DFT results

[SevenNet-l3i5 (machine-learned potential)] SrHOI (space group C2/m): volume = 25 Å³/atom
[PBEsol+D3(BJ)] RbKCdO2 (space group I4mm): hole mass (harmonic mean over directions) = 1.766 m_e
[BEEF-vdW] B27-TiB, uniaxial strain ∥ [100]: +3%: density of states within about 0.2 eV of the Fermi level = 0.514 states/eV per atom, energy relative to the unstrained cell = 10.78 meV/atom, uniaxial stress, positive in tension = 10.89 GPa
[DFT-PBEsol] HgCdSeTe (space group P3m1), uniaxial strain ∥ [1-100]: +1.2%: energy relative to the unstrained cell = 0.416 meV/atom, uniaxial stress, positive in tension = 0.426 GPa
[DFT-PBEsol] TbLiS2 (space group R-3m): density = 4.842 g/cm³, mean distance to the nearest neighbour = 2.697 Å, lattice constant a = 3.879 Å, lattice constant c = 18.16 Å, mean distance from the Li site to its 6 nearest neighbours = 2.692 Å
[r2SCAN+rVV10] Ni2AuIn2 (space group P3m1): formation energy = -0.2 eV/atom
[SOGGA] Ni3AuSe (space group Pm-3m) (remark: without LO-TO splitting): highest zone-center phonon frequency = 459 cm-1
[DFT-HSE06] Ca3Sc3Ge2TaO14 (space group P321), with the lattice vectors of Ca3Sc3Si2TaO14: calculated band gap = 6.1 eV
[DFT-r2SCAN] Ba3Ce4O9 (space group R3): calculated band gap = 0.0 eV
[r2SCAN+rVV10] Sn2TiSe3Te3 (space group Cm): volume = 28 Å³/atom
[DFT (LDA)] Sc6Ru3Pd2 (space group Immm): volume = 17 Å³/atom
[SCAN] elpasolite Cs2KAlF6 (space group Fm-3m): calculated smallest direct gap = 7.905 eV
[DFT-r2SCAN] KAgGe2H6 (space group Pm): formation energy = 0.1 eV/atom
[DFT-PBEsol] CuGeF6 (space group P-1): formation energy = -2.1 eV/atom
[MACE-MPA-0 (machine-learned potential)] Sc2FeZn4Ge2 (space group I4/mmm): elastic constant C44 = 42.47 GPa, Poisson's ratio (Hill average) = 0.305, longitudinal speed of sound in a polycrystal = 4.995 km/s, transverse speed of sound in a polycrystal = 2.644 km/s, elastic Debye temperature = 339.5 K
[PET-OMAD-S (machine-learned potential)] SrCdCr2O8 (space group I-4m2) (remark: without LO-TO splitting): highest zone-center phonon frequency = 925 cm-1
[DFT (LDA)] GaOBr (space group Pmmn): mean electron effective mass = 0.24 m_e
[DFT (LDA)] Nb4Al (space group Fmmm), +1.5% [001] uniaxial strain, lateral dimensions fixed: density of states within about 0.2 eV of the Fermi level = 1.003 states/eV per atom
[DFT (LDA)] HfFeCoIn (space group F-43m), on the lattice of TiFeCoIn: net magnetic moment = 0.0 μB/atom
[DFT-HSE06] beta-Lu2Si2O7, external pressure of 3 GPa: lattice constant a = 6.735 Å, lattice constant b = 8.796 Å, lattice constant c = 4.700 Å, density = 6.316 g/cm³, mean distance to the nearest neighbour = 1.724 Å, shortest distance from Lu to its first shell of neighbours = 2.190 Å; vs expt.: Lu2Si2O7 (C2/m): a = 6.762, b = 8.835, c = 4.711 Å (293 K, X-ray diffraction, on the paper's own axes); Lu2Si2O7 (thortveitite type, monoclinic, C2/m) at ambient pressure: density 6.23 g/cm³
[DFT-HSE06] KInSe2 (space group I-42d): volume = 34 Å³/atom; vs expt.: KInSe2 (C2/c): volume 31.17 Å³/atom (diffraction)
[r2SCAN+rVV10] GeBr2 (space group P-3m1): calculated band gap = 2.4 eV
[DFT (LDA)] AgSn (space group Pm-3m): formation energy = 0.2 eV/atom
[DFT-r2SCAN] Sr3Sb2O8 (space group R-3m), +2% (0001) biaxial strain (remark: doubtful): hole mass (harmonic mean over directions) = 2.943 m_e
[DFT-r2SCAN] Zr2WRu3Si3 (space group Amm2), -3% (001) biaxial strain: density of states within about 0.2 eV of the Fermi level = 0.496 states/eV per atom, energy relative to the unstrained cell = 35.22 meV/atom, mean in-plane stress, positive in tension = -13.00 GPa
[DFT-r2SCAN] CoAg (space group R-3m): volume = 14 Å³/atom
[DFT-PBEsol] RuRh8 (space group I4/mmm), +1% (001) biaxial strain: volume = 14 Å³/atom
[PET-OMat-S (machine-learned potential)] Co2Pd2Cu3 (space group Imm2): shear modulus (Hill average) = 60.16 GPa, Young's modulus (Hill average) = 160.2 GPa, Poisson's ratio (Hill average) = 0.331, longitudinal speed of sound in a polycrystal = 4.950 km/s, transverse speed of sound in a polycrystal = 2.486 km/s, elastic Debye temperature = 355.7 K
[GLLB-SC] SnGe3O8 (space group C2/m), uniaxial strain ∥ [100]: +1%: mean electron effective mass = 0.26 m_e
[PET-OMat-S (machine-learned potential)] RuPtAgAl (space group F-43m): formation energy = 0.0 eV/atom
[DFT-r2SCAN] WAs (space group Pnma), +2% (001) biaxial strain: lattice constant a = 6.231 Å, lattice constant b = 3.463 Å, lattice constant c = 6.192 Å, density = 12.86 g/cm³, mean distance to the nearest neighbour = 2.558 Å, shortest distance from W to its first shell of neighbours = 2.558 Å
[rVV10] InSnCrF6 (space group P3): mean electron effective mass = 1.16 m_e